DFT-PBEsol predicts that WC-type MoN (biaxially strained by -2% in the (10-10) plane) has a minimum optical phonon frequency ω_min at the Γ point (imaginary modes negative) of 527.1 cm^-1. MACE-MPA-0 (machine-learned potential) predicts that SrCaHfAlO6 in F-43m (-1.5% biaxial strain in the (001) plane) has an energy relative to the unstrained structure of 5.237 meV per atom and a ⟨σ_∥⟩ (tension positive) of -4.644 GPa. DFT-PBE predicts that ordered Zr0.5Ti0.5S2 in P-4m2, tetragonal has a cell volume per atom of 19.6 Å³ per atom. DFT-HSE06 gives Cu4OS in P-43m, cubic (under uniaxial strain of +2% in the [111] direction) a theoretical electronic band gap of 2.37 eV. DFT-PBEsol predicts that Ni3Sn2Sb2 in C2/m, monoclinic (biaxially strained by +2% in the (100) plane, cell otherwise fixed) has a theoretical electronic band gap of 0.00 eV. GW (G0W0 from PBE) gives K2NiF4-type Ca2SiO4 a theoretical electronic band gap of 6.79 eV. PET-OMat-S (machine-learned potential) predicts that Ta3WVC5 in R3m, rhombohedral has a bulk modulus B_0 of 319 GPa. HSE06@PBE predicts that Sr2Ca2As2O in Imm2 has a theoretical electronic band gap of 1.91 eV. DFT (LDA) gives GaS in P6_3/mmc, hexagonal a formation energy from the elements of -0.52 eV per atom. Measurements on GaS (hexagonal, P63/mmc) find a formation enthalpy of -209.2 kJ/mol, or -1.084 eV/atom (298 K). PET-MAD-S 1.6 (machine-learned potential) gives CuGaW2O8 in C2/c (+1% biaxial strain in the (100) plane) a cell volume per atom of 10.8 Å³ per atom. WC gives cubic perovskite BaTiO3 (Pm-3m starting model) a theoretical electronic band gap of 1.77 eV. Measurements on BaTiO3 (Pm-3m) find a band gap of 3.41 eV (thermal gap from high-temperature equilibrium conductivity (above 600 C), conductivity minimum vs PO2). DFT-PBE predicts that CoNiGeSi in Pmc2_1, orthorhombic (under uniaxial strain of +1.5% in the [100] direction) has a longest center-to-vertex distance in the Ni coordination polyhedron of 2.811 Å and a mean transverse normal strain of -0.634 %. DFT-PBE predicts that Ga2YN3 in Immm, orthorhombic (remark: doubtful) has a hole eff. mass (directional harmonic avg.) of 0.303 m0. PET-OMAD-S (machine-learned potential) predicts that MgCd3Zn3Se7 in R3m, rhombohedral has a cell volume per atom of 25.3 Å³ per atom. r2SCAN+rVV10 gives GaBN2 in P3m1 a CBM effective mass of 0.38 m0. rev-vdW-DF2 predicts that PbBr2 in Cmce, orthorhombic (biaxially strained by +1% in the (001) plane, cell otherwise fixed) has a theoretical electronic band gap of 2.41 eV. Measurements on unstrained PbBr2 (Pnma) find an optical gap of 3.97 eV (8 K, polarized reflectance).